Simulation summary

At the r2SCAN level, Sc2(SO3)3 (#176) shows an elastic shear modulus of 12.8 GPa, a Young's modulus of 31.0 GPa, a lateral contraction ratio ν of 0.21, a ρ of 2.56 g/cc, a bulk modulus of 14.1 GPa and a universal anisotropy factor AU of 5.6. According to r2SCAN, Ta2Nb10Sn3As (#47) has an elastic shear modulus of 54.9 GPa, a Young's modulus of 149 GPa, a lateral contraction ratio ν of 0.36, a ρ of 9.82 g/cc, a bulk modulus of 177 GPa and a universal anisotropy factor AU of 0.33. According to r2SCAN, AgGa2 (P-3m1) has an elastic shear modulus of 25.2 GPa, a Young's modulus of 68.2 GPa, a lateral contraction ratio ν of 0.36, a ρ of 7.97 g/cc, a bulk modulus of 76.4 GPa and a universal anisotropy factor AU of 1.9. According to r2SCAN, BaPd2BiAs (#11) has an elastic shear modulus of 21.7 GPa, a Young's modulus of 59.1 GPa, a lateral contraction ratio ν of 0.36, a ρ of 8.80 g/cc, a bulk modulus of 71.1 GPa and a universal anisotropy factor AU of 1.3. At the r2SCAN level, Sr13Ir2 (#2) shows an elastic shear modulus of 8.7 GPa, a Young's modulus of 21.3 GPa, a lateral contraction ratio ν of 0.23, a ρ of 3.45 g/cc, a bulk modulus of 13.0 GPa and a universal anisotropy factor AU of 0.69. At the r2SCAN level, Sc5AuZn4 (#123) shows an elastic shear modulus of 50.7 GPa, a Young's modulus of 128 GPa, a lateral contraction ratio ν of 0.26, a ρ of 6.09 g/cc, a bulk modulus of 87.7 GPa and a universal anisotropy factor AU of 0.94. At the r2SCAN level, SrIrAs (#198) shows an elastic shear modulus of 25.3 GPa, a Young's modulus of 69.5 GPa, a lateral contraction ratio ν of 0.37, a ρ of 8.42 g/cc, a bulk modulus of 92.2 GPa and a universal anisotropy factor AU of 0.84. At the r2SCAN level, La3SiO2N3 (#42) shows an elastic shear modulus of 73.6 GPa, a Young's modulus of 189 GPa, a lateral contraction ratio ν of 0.28, a ρ of 6.68 g/cc, a bulk modulus of 142 GPa and a universal anisotropy factor AU of 0.13. At the r2SCAN level, Ba2MgGa4Ge3 (#115) shows an elastic shear modulus of 22.3 GPa, a Young's modulus of 58.2 GPa, a lateral contraction ratio ν of 0.30, a ρ of 5.62 g/cc, a bulk modulus of 49.5 GPa and a universal anisotropy factor AU of 1.3. At the r2SCAN+rVV10 level, YMgScSe4 (#74) shows an elastic shear modulus of 21.8 GPa, a Young's modulus of 58.4 GPa, a lateral contraction ratio ν of 0.34, a ρ of 4.29 g/cc, a bulk modulus of 60.7 GPa and a universal anisotropy factor AU of 0.72. At the r2SCAN+rVV10 level, Na2Ca3Br6Cl2 (R-3m) shows an elastic shear modulus of 7.1 GPa, a Young's modulus of 18.9 GPa, a lateral contraction ratio ν of 0.33, a ρ of 2.89 g/cc, a bulk modulus of 18.6 GPa and a universal anisotropy factor AU of 1.4. At the r2SCAN+rVV10 level, GaAlSeS (#156) shows an elastic shear modulus of 19.3 GPa, a Young's modulus of 48.3 GPa, a lateral contraction ratio ν of 0.25, a ρ of 3.71 g/cc, a bulk modulus of 25.7 GPa and a universal anisotropy factor AU of 4.7. At the r2SCAN+rVV10 level, 1T-niobium disulphide (#164) shows an elastic shear modulus of 32.8 GPa, a Young's modulus of 79.9 GPa, a lateral contraction ratio ν of 0.22, a ρ of 4.47 g/cc, a bulk modulus of 39.0 GPa and a universal anisotropy factor AU of 3.4. Measurements on NbS2 (3-layer polytype, R3m) find a bulk modulus of 57 GPa (powder X-ray diffraction in a diamond anvil cell to 14 GPa). Measurements on NbS2 (rhombohedral, R3m) find a density of 4.4 g/cm³ (298 K). According to r2SCAN+rVV10, Ca3MgTe4 (#123) has an elastic shear modulus of 28.2 GPa, a Young's modulus of 69.5 GPa, a lateral contraction ratio ν of 0.23, a ρ of 4.44 g/cc, a bulk modulus of 43.3 GPa and a universal anisotropy factor AU of 0.40. At the r2SCAN level, Sc2CoIr (#123) shows an elastic shear modulus of 75.2 GPa, a Young's modulus of 191 GPa, a lateral contraction ratio ν of 0.27, a ρ of 8.77 g/cc, a bulk modulus of 140 GPa and a universal anisotropy factor AU of 0.02. At the r2SCAN level, CoN (cobalt mononitride) (#216) shows an elastic shear modulus of 54.9 GPa, a Young's modulus of 151 GPa, a lateral contraction ratio ν of 0.37, a ρ of 6.30 g/cc, a bulk modulus of 198 GPa and a universal anisotropy factor AU of 0.67. At the r2SCAN+U level, InCr(BO3)2 (R-3) shows an elastic shear modulus of 96.5 GPa, a Young's modulus of 248 GPa, a lateral contraction ratio ν of 0.29, a ρ of 4.94 g/cc, a bulk modulus of 185 GPa and a universal anisotropy factor AU of 0.72. According to r2SCAN, Sr2AgF6 (#2) has an elastic shear modulus of 27.8 GPa, a Young's modulus of 72.2 GPa, a lateral contraction ratio ν of 0.30, a ρ of 4.71 g/cc, a bulk modulus of 57.9 GPa and a universal anisotropy factor AU of 0.30. According to r2SCAN, La2AuIn (P4/mmm) has an elastic shear modulus of 20.7 GPa, a Young's modulus of 55.5 GPa, a lateral contraction ratio ν of 0.34, a ρ of 8.48 g/cc, a bulk modulus of 59.3 GPa and a universal anisotropy factor AU of 0.43. According to r2SCAN+rVV10, Ba2MgScSe5 (#36) has an elastic shear modulus of 15.1 GPa, a Young's modulus of 40.4 GPa, a lateral contraction ratio ν of 0.33, a ρ of 4.86 g/cc, a bulk modulus of 39.4 GPa and a universal anisotropy factor AU of 0.56. At the r2SCAN level, TaNiP8 (#163) shows an elastic shear modulus of 98.4 GPa, a Young's modulus of 239 GPa, a lateral contraction ratio ν of 0.21, a ρ of 5.32 g/cc, a bulk modulus of 138 GPa and a universal anisotropy factor AU of 0.14. At the r2SCAN level, V6FeGa (#200) shows an elastic shear modulus of 93.3 GPa, a Young's modulus of 237 GPa, a lateral contraction ratio ν of 0.27, a ρ of 6.90 g/cc, a bulk modulus of 174 GPa and a universal anisotropy factor AU of 0.23. At the r2SCAN+rVV10 level, C13H14CdCl2N2 (P2/c) shows an elastic shear modulus of 8.0 GPa, a Young's modulus of 21.0 GPa, a lateral contraction ratio ν of 0.32, a ρ of 1.98 g/cc, a bulk modulus of 16.7 GPa and a universal anisotropy factor AU of 1.0. According to r2SCAN, HfTiAl2 (#123) has an elastic shear modulus of 73.3 GPa, a Young's modulus of 182 GPa, a lateral contraction ratio ν of 0.24, a ρ of 6.70 g/cc, a bulk modulus of 118 GPa and a universal anisotropy factor AU of 0.83. At the r2SCAN level, Zr2CuGa3 (Cm) shows an elastic shear modulus of 75.7 GPa, a Young's modulus of 190 GPa, a lateral contraction ratio ν of 0.25, a ρ of 7.49 g/cc, a bulk modulus of 128 GPa and a universal anisotropy factor AU of 0.60. According to r2SCAN, Ca2RhIn6 (#164) has an elastic shear modulus of 16.3 GPa, a Young's modulus of 44.7 GPa, a lateral contraction ratio ν of 0.37, a ρ of 6.58 g/cc, a bulk modulus of 57.2 GPa and a universal anisotropy factor AU of 0.82. According to r2SCAN, HfTiMnCo (#99) has an elastic shear modulus of 86.5 GPa, a Young's modulus of 222 GPa, a lateral contraction ratio ν of 0.28, a ρ of 9.86 g/cc, a bulk modulus of 168 GPa and a universal anisotropy factor AU of 0.49. At the r2SCAN level, MnPd5Ge (#123) shows an elastic shear modulus of 57.9 GPa, a Young's modulus of 155 GPa, a lateral contraction ratio ν of 0.34, a ρ of 10.1 g/cc, a bulk modulus of 158 GPa and a universal anisotropy factor AU of 0.41. According to r2SCAN, La2Fe5Si4 (#69) has an elastic shear modulus of 56.4 GPa, a Young's modulus of 143 GPa, a lateral contraction ratio ν of 0.27, a ρ of 6.04 g/cc, a bulk modulus of 101 GPa and a universal anisotropy factor AU of 0.69. At the r2SCAN+rVV10 level, C24H22Cl2N4O6 (#2) shows an elastic shear modulus of 5.1 GPa, a Young's modulus of 13.8 GPa, a lateral contraction ratio ν of 0.37, a ρ of 1.62 g/cc, a bulk modulus of 16.1 GPa and a universal anisotropy factor AU of 7.4. According to r2SCAN, Pr2Rh3Ge (R-3m) has an elastic shear modulus of 42.8 GPa, a Young's modulus of 116 GPa, a lateral contraction ratio ν of 0.36, a ρ of 9.78 g/cc, a bulk modulus of 135 GPa and a universal anisotropy factor AU of 2.1. At the r2SCAN level, Hf2ZrCo3 (#123) shows an elastic shear modulus of 78.3 GPa, a Young's modulus of 199 GPa, a lateral contraction ratio ν of 0.27, a ρ of 10.7 g/cc, a bulk modulus of 145 GPa and a universal anisotropy factor AU of 0.01.